DFT results

compound, space group, functional, remark, result, experiment
ZnNiFeGaO5, P-1, r²SCAN+U, -, largest local moment 3.96 Bohr magnetons; magnetization 0.00 T; energy gain of the FM state over the most stable alternative spin configuration -18 meV per magnetic atom, -
Ti5Ge, P-1, r2SCAN meta-GGA, -, largest local moment 0.82 Bohr magnetons; magnetization 0.02 T; unsigned degree of spin polarisation at E_F 3 %, -
Li₂Cu₂O₃, "P2₁/m, monoclinic", r2SCAN meta-GGA, -, largest local moment 0.59 Bohr magnetons; magnetization 0.00 T, -
Al₂IrO₆, "P321, trigonal", r2SCAN meta-GGA, -, largest local moment 1.04 Bohr magnetons; magnetization 0.00 T; energy gain of the FM state over the most stable alternative spin configuration -84.3 meV per magnetic atom, -
Cu4Co2O5, Pc, r²SCAN+U, -, largest local moment 2.75 Bohr magnetons; magnetization 0.01 T; unsigned degree of spin polarisation at E_F 58 %; energy gain of the FM state over the most stable alternative spin configuration -113 meV per magnetic atom, -
LiNi₂O(PO₄), "I4₁md, tetragonal", r²SCAN+U, -, largest local moment 1.69 Bohr magnetons; magnetization 0.00 T; energy gain of the FM state over the most stable alternative spin configuration -6 meV per magnetic atom, -
cubic Cu₂O(SeO₃), -, r²SCAN+rVV10, -, largest local moment 0.65 Bohr magnetons; magnetization 0.13 T; energy gain of the FM state over the most stable alternative spin configuration -19.5 meV per magnetic atom, "ordered moment 0.61 μB (for Cu, total ordered moment per Cu, two-sublattice ferrimagnetic model, neutron powder diffraction), saturation moment per atom 0.1429 μB (single crystal, 2 K, SQUID magnetometry)"
NiPd₉Sn₂, "P3̄m1, trigonal", r2SCAN meta-GGA, -, largest local moment 1.26 Bohr magnetons; magnetization 0.11 T; unsigned degree of spin polarisation at E_F 14 %; energy gain of the FM state over the most stable alternative spin configuration 4 meV per magnetic atom, -
CrFeNi₂, "I4/mmm, tetragonal", r2SCAN meta-GGA, the magnetic order is undecided, largest local moment 3.01 Bohr magnetons; magnetization 0.00 T; unsigned degree of spin polarisation at E_F 0.00 %; energy gain of the FM state over the most stable alternative spin configuration -245 meV per magnetic atom, -
Fe3Co2Al8, I-43m, r2SCAN meta-GGA, -, largest local moment 2.26 Bohr magnetons; magnetization 0.00 T; unsigned degree of spin polarisation at E_F 0.00 %; energy gain of the FM state over the most stable alternative spin configuration -26 meV per magnetic atom, -
TiVF₆, "Fm3̄m, cubic", r2SCAN meta-GGA, -, largest local moment 1.99 Bohr magnetons; magnetization 0.00 T; energy gain of the FM state over the most stable alternative spin configuration -2 meV per magnetic atom, -
FeCo₂Be₂Si, "P3̄m1, trigonal", r2SCAN meta-GGA, the magnetic order is undecided, largest local moment 1.50 Bohr magnetons; magnetization 0.25 T; unsigned degree of spin polarisation at E_F 39 %, -
Y₂TiN₂, "Cmm2, orthorhombic", r2SCAN meta-GGA, -, largest local moment 0.46 Bohr magnetons; magnetization 0.02 T; unsigned degree of spin polarisation at E_F 9 %; energy gain of the FM state over the most stable alternative spin configuration 94 meV per magnetic atom, -
Mn₃AlO₆, "Ia3̄, cubic", r²SCAN+U, -, largest local moment 3.31 Bohr magnetons; magnetization 0.00 T; energy gain of the FM state over the most stable alternative spin configuration -17 meV per magnetic atom, -
CrGe₄, "P3̄m1, trigonal", r2SCAN meta-GGA, -, largest local moment 3.01 Bohr magnetons; magnetization 0.00 T; unsigned degree of spin polarisation at E_F 0.00 %, -
Nd₂PdPb, "Amm2, orthorhombic", r2SCAN meta-GGA, 4f moments left out; the magnetic order is undecided, largest local moment 0.13 Bohr magnetons; magnetization 0.03 T; unsigned degree of spin polarisation at E_F 10 %, -
CuO, "P4₂/mmc, tetragonal", r2SCAN meta-GGA, -, largest local moment 0.58 Bohr magnetons; magnetization 0.00 T; energy gain of the FM state over the most stable alternative spin configuration -39 meV per magnetic atom, CuO (C2/c): ordered moment 0.65 μB (for Cu)
Sc₁₀Mg₂Co₇B₁₆, "P6/mmm, hexagonal", r2SCAN meta-GGA, the magnetic order is undecided, largest local moment 1.62 Bohr magnetons; magnetization 0.27 T; unsigned degree of spin polarisation at E_F 3 %; energy gain of the FM state over the most stable alternative spin configuration 2 meV per magnetic atom, -
GeRuO₃, "P2₁/c, monoclinic", r2SCAN meta-GGA, -, largest local moment 0.79 Bohr magnetons; magnetization 0.00 T; unsigned degree of spin polarisation at E_F 0.00 %; energy gain of the FM state over the most stable alternative spin configuration -40 meV per magnetic atom, -
SrNiC, P42/mmc, r2SCAN meta-GGA, the magnetic order is undecided, largest local moment 0.41 Bohr magnetons; magnetization 0.00 T; unsigned degree of spin polarisation at E_F 0.00 %; energy gain of the FM state over the most stable alternative spin configuration -3 meV per magnetic atom, -
Mn₃Fe₉O₁₆, "Pm, monoclinic", r²SCAN+U, -, largest local moment 4.15 Bohr magnetons; magnetization 0.79 T; energy gain of the FM state over the most stable alternative spin configuration -176 meV per magnetic atom, -
Mg₄Mn₃Ga₃, "Cmcm, orthorhombic", r2SCAN meta-GGA, -, largest local moment 3.52 Bohr magnetons; magnetization 0.00 T; unsigned degree of spin polarisation at E_F 0.00 %; energy gain of the FM state over the most stable alternative spin configuration -30 meV per magnetic atom, -
FeRhAl₂, "P4/mmm, tetragonal", r2SCAN meta-GGA, -, largest local moment 2.14 Bohr magnetons; magnetization 0.00 T; unsigned degree of spin polarisation at E_F 0.00 %; energy gain of the FM state over the most stable alternative spin configuration -49 meV per magnetic atom, -
CrTi₃Se₆S₂, "C2/m, monoclinic", r²SCAN+rVV10, the magnetic order is undecided, largest local moment 2.61 Bohr magnetons; magnetization 0.00 T; unsigned degree of spin polarisation at E_F 0.00 %; energy gain of the FM state over the most stable alternative spin configuration -1 meV per magnetic atom, -